crystal, space group, case, method, remark, electron effective mass [m_e], measured
YSc4In2N7, Cm, +3.6% uniaxial strain along [010], DFT-PBEsol, -, 0.39, -
ordered Ga0.875Al0.125P, P3m1, -2% isotropic strain within the (0001) plane, DFT-PBEsol, -, 0.31, -
MgCdZn2O4, Imm2, -, mBJ, "doubtful: the cells may differ in a second way, such as a distortion that only some of them made, so their differences needn't come from the stated change", 0.34, -
Zn6S2Se3Te, P3m1, -, PBE+D3(BJ)+U, -, 0.14, -
B4PN3, P-43m, -, WC, -, 0.35, -
YSiGeTaO8, I-4m2, -, DFT (LDA), -, 1.52, -
Mg2SiGeO6, Cm, -, DFT-PBE, -, 0.37, -
willemite-II silicon nitride, I-43d, "+3% uniaxial deformation along [001], cell otherwise fixed", DFT-PBE, doubtful, 0.68, "Si3N4 (amorphous): electron mass = 0.5 m_e (film, approximate value)"
Zn3InAlO6, R3m, "-3% (0001) biaxial strain, out-of-plane dimension fixed", DFT-PBEsol, -, 0.25, -
Zn8S2Se3Te3, Pm, -4.5% biaxial strain in the (001) plane, DFT-PBE, doubtful: the gap is so narrow that the bands may be inverted, 0.09, -
cesium niobate, Amm2, -, DFT-r2SCAN, doubtful, 1.45, -
Ga4TeSe2S, R3m, "+2.4% (0001) biaxial strain, out-of-plane dimension fixed", PBE+D3(BJ), -, 0.11, -
Ga4AlP5, Imm2, -1.2% biaxial strain in the (001) plane, DFT-PBE, -, 0.34, -
strontium titanate, Amm2, -, DFT-PBE, -, 0.66, "SrTiO3 (Pm-3m): electron mass = 1.5 mₑ (a cyclotron mass, at a low temperature, by quantum oscillations, on electron-doped single crystals)"
BaCaTi2O6, P4/mmm, keeping the BaCaHf2O6 lattice, DFT-PBE, doubtful, 0.68, -
Ag3ScF2Cl4, I4/mmm, -, DFT-PBE, -, 0.58, -